compound  symmetry  case  functional  remark  result  measured
GaNbO4 (gallium niobate)  C2/m, #12  -  DD-RSH-CAM with spin-orbit coupling  -  theoretical excess of the smallest direct bandgap over the fundamental bandgap at the DD-RSH-CAM level 0.27 eV  -
Lu2MgNi9  R3m  -  r2SCAN, from the Fermi surface  -  average plasma frequency 3.10 eV  -
Sc5Si3  P6_3/mcm, #193  -  r2SCAN  -  magnetic moment 0.00 μB/atom  -
SrAg2SnSe4  I222, #23  -  HSE06+D3  -  V/N 25.4 Å3/atom  -
π-gadolinium borate  C2/c, #15  -  r2SCAN  the magnetic order is undecided  magnetic moment 0.00 μB/atom  saturation moment per atom = 1.32 μB (powder, 2 K, magnetisation saturated in 9 T)
Ba16PO15  Im-3m, #229  -  r2SCAN0  -  formation energy -2.58 eV/atom  -
KTlGeTe5  I4/mcm, #140  -  r2SCAN  -  ρ_calc 5.80 g/cm^3; E_hull (compound itself excluded from the hull) 16 meV per atom; cohesive energy 2.65 eV/atom  -
BaPt3Au2  P6/mmm  -  r2SCAN  -  shear modulus G 54 GPa; Young's modulus E 143 GPa  -
Ti8Sb  R-3  -  r2SCAN  -  V/N 18.0 Å3/atom  -
CuTaO3  Cmcm, #63  -  HSE06  -  theoretical band-gap energy 2.02 eV  CuTaO3 (R-3c): band gap = 2.23 eV (powder, diffuse reflectance)
(111) YCu4Si2 surface  Cmmm, #65  -  r2SCAN  -  surface energy σ 1.58 J m-2  -
LaPd3In2  P6/mmm  -  r2SCAN  -  theoretical band-gap energy 0.00 eV  -
SrMg2As2  P-3m1, #164  start: r²SCAN  GW (G0W0 from r2SCAN)  -  theoretical band-gap energy 2.41 eV  -
Ba3InSe4Cl  I4/mcm, #140  -  HSE06  -  theoretical lowest direct bandgap 3.37 eV  -
(01-12) NiGe(BO3)2 surface  R-3, #148  -  r2SCAN  -  surface energy σ 1.17 J m-2  -
MgAl2SiN4  Pc, #7  -  HSE06  -  electron complexity factor (HSE06) 1; minimum eigenvalue of the electron effective mass tensor at the HSE06 level 0.32 m0; largest principal electron effective mass (HSE06) 0.39 m0; smallest HSE06-calculated vertical energy difference between the electron band and the next band near the CB edge 1.19 eV; assured electron complexity factor (HSE06) 1; assured electron density-of-states effective mass (HSE06) 0.35 m0  -
CuZn15Hf16O48  P1, #1  -  r2SCAN  -  bulk modulus B0 192 GPa  -
Zr5Al6  Cmmm, #65  -  r2SCAN  -  ρ_calc 4.86 g/cm^3; E_hull (compound itself excluded from the hull) 36 meV per atom; cohesive energy 5.07 eV/atom; electronic density of states at the Fermi level N(EF) 0.39 per eV per atom  -
BaSrPrNbO6  P-1, #2  -  r2SCAN+rVV10  -  shear modulus G 60 GPa; Young's modulus E 157 GPa  -
Bi2AsSe  R-3m  -  r2SCAN+rVV10  -  magnetic moment 0.00 μB/atom  -
BaInP  Pnma, #62  -  r2SCAN+rVV10  -  ρ_calc 5.24 g/cm^3; E_hull (compound itself excluded from the hull) -17 meV per atom; cohesive energy 3.77 eV/atom; electronic density of states at the Fermi level N(EF) 0.05 per eV per atom  -
NaNdFeWO6  P2_1, #4  -  HSE06  4f levels left out  theoretical band-gap energy 2.44 eV  -
Bi2MnScO6  C2/c, #15  -  r2SCAN  -  V/N 13.0 Å3/atom  -
Mo8ClF47  I4mm, #107  -  HSE06+D3  -  V/N 18.3 Å3/atom  -
AgAlP2Se6  P312, #149  -  r2SCAN+rVV10  -  ρ_calc 4.66 g/cm^3; E_hull (compound itself excluded from the hull) 5 meV per atom; cohesive energy 3.39 eV/atom  -
Sr2ZnWO6 (strontium zinc tungstate)  P2_1/c, #14  -  an optimally tuned hybrid with spin-orbit coupling  -  theoretical band-gap energy 5.10 eV  -
wurtzite-stannite Cu2HgGeS4  Pmn21  -  the study of doping limits (r2SCAN, against HSE06's band edges)  -  n-type Fermi-level pinning position below the conduction band edge 0.33 eV; p-type pinning energy relative to the VBM 0.18 eV  -
(001) TaNbSe surface  P4/nmm, #129  -  RPBE  on (001), next to Nb and Se  dissociative adsorption barrier of gas-phase H2 (RPBE) 2.39 eV; RPBE energy of the H2 dissociation transition state relative to the gas-phase molecule and clean surface 2.39 eV; E_ads(dissociated H2, adjacent fragments, RPBE) 2.07 eV  -
(21-30) HfZr2 surface  P6/mmm, #191  -  r2SCAN  -  surface energy σ 2.06 J m-2  -
Pb3(BO3)2  C2/m  -  r2SCAN+rVV10  with spin-orbit coupling  E_hull (compound itself excluded from the hull) 37 meV per atom  -
Ag2PbS3  Cmc2_1, #36  V_Ag^{×} center, Ag-rich chemical potentials  r2SCAN  -  ΔEf 0.72 eV  -
Hf6Pd7Al16  Fm-3m  (331) surface  r2SCAN  -  surface energy σ 1.80 J m-2  -